First-principles data

DFT (LDA) predicts that CsCl-type GdCd (Pm-3m, no. 221) (cell parameters taken from TmCd) has a magnetization M of 3.69 Bohr magnetons per atom.

DFT-PBE predicts that an atomically thin sheet of HfTiSe<sub>2</sub>Te<sub>2</sub> has a N(E) within ~0.2 eV of E<sub>F</sub> of 0.260 states/eV per atom.

WC gives AgGa (Pm-3m, no. 221) (cell parameters taken from IrGa) a theoretical E<sub>gap</sub> of 0.00 eV.

DFT-PBEsol predicts that WNiSi (Amm2, no. 38) (pressurized to 12 GPa) has a d<sub>max</sub> from Ni to its first coordination shell of 2.724 angstrom and a relative volume change of -3.963 %.

DFT-PBEsol gives BaLaMn2O6 (P4/mmm) (no spin) (remark: doubtful: it includes the strain energy of another functional's geometry) a ΔE vs. FM start of 965.7 meV per Mn atom.

CHGNet 0.3.0 (machine-learned potential) gives VS2 (Pa-3) (+1% biaxial strain in the (001) plane) an average volume per atom of 16.4 Å3/atom.

PBE+D4 predicts that ZnO (P42/mnm) (remark: without LO-TO splitting) has a highest phonon wavenumber at q = 0 (without LO–TO splitting) of 563 1/cm. In experiments on ZnO (P63mc), the highest zone-centre phonon is 552 cm⁻¹ (the silent B1 mode, at 10 K, by inelastic neutron scattering, on a single crystal).

PBE+D3(BJ) predicts that WSTe (P-6m2, no. 187) has an average volume per atom of 20.4 Å3/atom.